First-principles data

Within PET-OMat-S (machine-learned potential), Ag4 Fe3 Pd3 Pt2 in #10 (remark: not the ground state) is found to have a G_H of 48.78 GPa and a Hill Young's modulus E_H of 131.0 GPa.
Cu3Au-type LiAu3 (lattice fixed to that of NiAu3) was studied in DFT (PBEsol), where its G_H equals 41.71 GPa, its Hill Young's modulus E_H equals 114.6 GPa, its elastic modulus C11 equals 187.0 GPa, its elastic modulus C12 equals 133.2 GPa, its elastic modulus C44 equals 55.97 GPa and its Poisson's ratio (Voigt–Reuss–Hill average) equals 0.374.
Within MACE-MPA-0 (machine-learned potential), Hf1 N1 Ta1 in #129 is found to have a G_H of 62.19 GPa, a Hill Young's modulus E_H of 168.6 GPa, an elastic modulus C11 of 294.6 GPa, an elastic modulus C12 of 178.8 GPa, an elastic modulus C13 of 148.2 GPa and an elastic modulus C33 of 237.2 GPa.
ThFe2 in Fd-3m (on the lattice of ThOs2) was studied in DFT (r2SCAN) (remark: doubtful), where its G_H equals 41.33 GPa, its Hill Young's modulus E_H equals 103.4 GPa, its elastic modulus C11 equals 117.9 GPa, its elastic modulus C12 equals 44.70 GPa, its elastic modulus C44 equals 44.82 GPa and its Poisson's ratio (Voigt–Reuss–Hill average) equals 0.251.
Within PET-OMAD-S+D3(BJ) (machine-learned potential), Cd2I3Cl in R-3m is found to have a G_H of 11.86 GPa, a Hill Young's modulus E_H of 30.21 GPa, an elastic modulus C11 of 49.46 GPa, an elastic modulus C12 of 16.88 GPa, an elastic modulus C13 of 10.81 GPa and an elastic modulus C33 of 31.30 GPa.
niobium monophosphide in #109 was studied in PET-MAD-S 1.6 (machine-learned potential), where its G_H equals 99.42 GPa, its Hill Young's modulus E_H equals 249.4 GPa, its elastic modulus C11 equals 293.7 GPa, its elastic modulus C12 equals 123.5 GPa, its elastic modulus C13 equals 113.9 GPa and its elastic modulus C33 equals 242.0 GPa. In experiments on NbP (I41md), the C11 is 350 GPa (tetragonal non-centrosymmetric, single crystal, 77 K, ultrasound pulse-echo) and the C33 is 280 GPa (tetragonal, 1.8 K, ultrasound pulse-echo with density).
Within PET-OMat-S (machine-learned potential), ordered InP0.75As0.25 in #8 is found to have a G_H of 29.84 GPa, a Hill Young's modulus E_H of 75.80 GPa, a Poisson's ratio (Voigt–Reuss–Hill average) of 0.270, a calculated Vickers hardness (empirical relation) of 4.505 GPa, an aggregate compressional wave velocity V_P of 4.451 km s⁻¹ and a transverse elastic wave velocity in the polycrystal of 2.497 km s⁻¹.
Within PBE+D3(BJ), elemental selenium in #152 is found to have a G_H of 18.97 GPa, a Hill Young's modulus E_H of 46.30 GPa, an elastic modulus C11 of 35.70 GPa, an elastic modulus C12 of 9.32 GPa and an elastic modulus C13 of 26.82 GPa. As measured, it has a shear modulus of 6.46 GPa (gray), a Young's modulus of 24 GPa, a C11 of 18.7 GPa (hexagonal, single crystal, 300 K), a C12 of 7.3 GPa (trigonal, single crystal, 298 K) and a C13 of 26.2 GPa (hexagonal, single crystal, 300 K).
Within PET-OMAD-S (machine-learned potential), ordered Hg0.5Mg0.5S in #186 is found to have a G_H of 15.23 GPa, a Hill Young's modulus E_H of 41.97 GPa, an elastic modulus C11 of 80.08 GPa, an elastic modulus C12 of 51.69 GPa, an elastic modulus C13 of 40.69 GPa and an elastic modulus C33 of 88.28 GPa.
Within DFT (PBE), InAlSb2 in R3m is found to have a G_H of 23.49 GPa, a Hill Young's modulus E_H of 59.40 GPa, an elastic modulus C11 of 77.22 GPa, an elastic modulus C12 of 26.74 GPa and an elastic modulus C13 of 22.01 GPa.
Within DFT (PBEsol), ScSbO4 in I-4 is found to have a G_H of 5.48 GPa, a Hill Young's modulus E_H of 13.46 GPa, an elastic modulus C11 of 22.23 GPa, an elastic modulus C12 of -5.09 GPa and an elastic modulus C13 of 5.27 GPa.
ordered SnS1.25Se0.75 in #156 was studied in DFT (LDA), where its G_H equals 24.00 GPa, its Hill Young's modulus E_H equals 59.84 GPa, its elastic modulus C11 equals 129.0 GPa, its elastic modulus C12 equals 34.90 GPa and its elastic modulus C13 equals 17.27 GPa.
Within PET-OMat-S (machine-learned potential), Fe7 Ni1 in #65 is found to have a G_H of 62.67 GPa, a Hill Young's modulus E_H of 163.5 GPa, a Poisson's ratio (Voigt–Reuss–Hill average) of 0.304, an aggregate compressional wave velocity V_P of 5.219 km s⁻¹, a transverse elastic wave velocity in the polycrystal of 2.768 km s⁻¹ and a Debye temperature from elastic constants of 409.1 K.
Within PBEsol+U, sphalerite zinc(II) selenide is found to have a G_H of 30.39 GPa, a Hill Young's modulus E_H of 79.04 GPa, an elastic modulus C11 of 91.26 GPa, an elastic modulus C12 of 53.48 GPa and an elastic modulus C44 of 41.79 GPa. In the lab, ZnSe (F-43m) shows a shear modulus of 28.5 GPa (polycrystal), a Young's modulus of 70.97 GPa, a C11 of 81 GPa (298 K), a C12 of 48.8 GPa (298 K) and a C44 of 40.5 GPa (cubic).
Within rVV10, Al1 Ca1 H1 Si1 in #156 is found to have a G_H of 38.21 GPa, a Hill Young's modulus E_H of 92.75 GPa, an elastic modulus C11 of 145.4 GPa, an elastic modulus C12 of 47.19 GPa and an elastic modulus C13 of 22.33 GPa.
Within SevenNet-l3i5 (machine-learned potential), Ba2 O6 Pb1 Sn1 in #123 is found to have a G_H of 72.81 GPa, a Hill Young's modulus E_H of 181.6 GPa, an elastic modulus C11 of 217.1 GPa, an elastic modulus C12 of 80.56 GPa, an elastic modulus C13 of 64.33 GPa and an elastic modulus C33 of 225.6 GPa.